DFT results

Sr2CoO4 (#139) was studied in r2SCAN+U (remark: the magnetic order is undecided), where its maximum atomic magnetic moment μ_max equals 2.51 Bohr magnetons, its saturation magnetization equals 0.00 T, its magnitude of the spin polarization at the Fermi level equals 0.0 % and its energy advantage of parallel spin alignment over the best alternative arrangement equals -2 meV per magnetic atom.
Within r²SCAN, Ca3(CO2)(SO4)3 (C222) is found to have a formation enthalpy of -2.22 eV atom⁻¹.
Within r2SCAN+U, Na4Co3O8 (#1) is found to have a volume of 10.9 Å³ per atom.
Within r2SCAN+U, NbSbO4 (#30) is found to have a formation enthalpy of -2.31 eV atom⁻¹.
CsCr5S8 (C2/m) was studied in GGA-PBE, where its ρ_calc equals 4.01 g/cc, its E_compound − E_competing phases equals -21 meV/atom and its E_coh equals 4.10 eV atom⁻¹.
ordered Cs0.5Na0.5H (#129) was studied in r²SCAN, where its shear modulus equals 6.8 GPa and its E equals 18 GPa.
Within GGA-PBE, Cs7Fe4Te8 (#35) is found to have a formation enthalpy of -0.67 eV atom⁻¹.
Li5Ni2H13 (#8) was studied in r²SCAN, where its formation enthalpy equals -0.25 eV atom⁻¹.
In experiments on ZnIn2Se4 (defect chalcopyrite, I-4), the density is 5.44 g/cm³. Within r²SCAN, defect stannite ZnIn2Se4 is found to have a ρ_calc of 5.26 g/cc, an E_compound − E_competing phases of -20 meV/atom and an E_coh of 3.10 eV atom⁻¹.
RhRuO4 (#65) was studied in r²SCAN, where its volume equals 10.4 Å³ per atom.
Experiment gives K2CO3 (P21/c) a density of 2.43 g/cm³ (298 K). Within r2SCANh, γ-K2CO3 is found to have a calculated direct band gap of 5.46 eV, a ρ_calc of 2.48 g/cc and an E_compound − E_competing phases of -290 meV/atom.
Experimentally, K2PtI6 (P4/mnc) has an optical gap of 1.36 eV (powder). K2PtI6 (Fm-3m) was studied in HSE, where its calculated direct band gap equals 0.98 eV.
Within r²SCAN, Li2MnS3 (#12) is found to have a net spin moment of 0.00 μB per atom.
KBaVP2 (#12) was studied in r²SCAN, where its volume equals 27.6 Å³ per atom.
Within HSE06 without dispersion (on r2SCAN+D4's structures), P4O8 (C2/c) (scheme: MBD, parts: molecules) is found to have a lattice energy (HSE06, no dispersion correction) of 17.9 kJ/mol.
Within r2SCAN+rVV10, HgP2N4 (#40) is found to have a net spin moment of 0.00 μB per atom.
KNiAsO4 (#148) was studied in r2SCAN+U, where its volume equals 14.7 Å³ per atom.
Tb2NiSb4 (#115) (compare: elements) was studied in LDA (remark: 4f levels left out), where its V0 (LDA) equals 23.38 Å³ per atom and its LDA-calculated formation enthalpy ΔHf at 0 K equals -0.819 eV atom⁻¹.
Hf3NiPd2Al3 (#189) was studied in r²SCAN, where its ρ_calc equals 9.82 g/cc, its E_coh equals 5.48 eV atom⁻¹ and its D(EF) equals 0.247 per eV per atom.
Within HSEsol, BaAg2As4 (#139) is found to have a net spin moment of 0.00 μB per atom.
Within r2SCAN+U, CsFeO3 (#2) is found to have a net spin moment of 0.50 μB per atom.
Within r2SCAN+U+rVV10, AgMnRuBr6 (#149) is found to have a volume of 25.9 Å³ per atom.
Within r²SCAN, La2ZnSb4 (#115) is found to have a net spin moment of 0.00 μB per atom.
Within r²SCAN, EuGdN2 (#129) is found to have a formation enthalpy of -1.43 eV atom⁻¹.
Within r²SCAN, Ba2CoAs2 (#12) is found to have a net spin moment of 0.00 μB per atom.
AgMnF3 (#167) (start: r²SCAN) was studied in G₀W₀@r2SCAN, where its r2SCAN+G0W0 band gap equals 3.45 eV, its minimum spin-conserving direct band gap (r2SCAN+G0W0) equals 3.55 eV, its energy separation between spin-up and spin-down conduction band edges from one-shot GW on r2SCAN equals 0.00 eV and its quasiparticle spin splitting of the VB edge in r²SCAN-based G_0W_0 equals 0.00 eV.
Within r2SCAN+rVV10, ordered Rb1.5Na1.5GdBr6 (#1) is found to have a formation enthalpy of -2.00 eV atom⁻¹.
Li3LaO3 (#148) was studied in HSEsol, where its calculated direct band gap equals 5.95 eV and its ρ_calc equals 4.06 g/cc.
Within vdW-DF-cx, Hg3TeI (#12) is found to have a volume of 32.7 Å³ per atom.
Within PBEsol+DMFT at 600 K with a fixed double counting, paramagnetic, FeNbCl6 (C2) (double counting: fixed, kelvin: 600) is found to have a largest long-lived local moment along one axis in paramagnetic DMFT of 3.7 Bohr magnetons and a max. local √⟨m_z²⟩ (DMFT) of 3.71 Bohr magnetons.
Within HSE, CaCu2S2 (#164) is found to have a calculated direct band gap of 2.38 eV, a ρ_calc of 4.40 g/cc and an E_compound − E_competing phases of -7 meV/atom.
Within r²SCAN, Sr4NiGe3O12 (C2/m) (no spin) is found to have a volume of 11.5 Å³ per atom.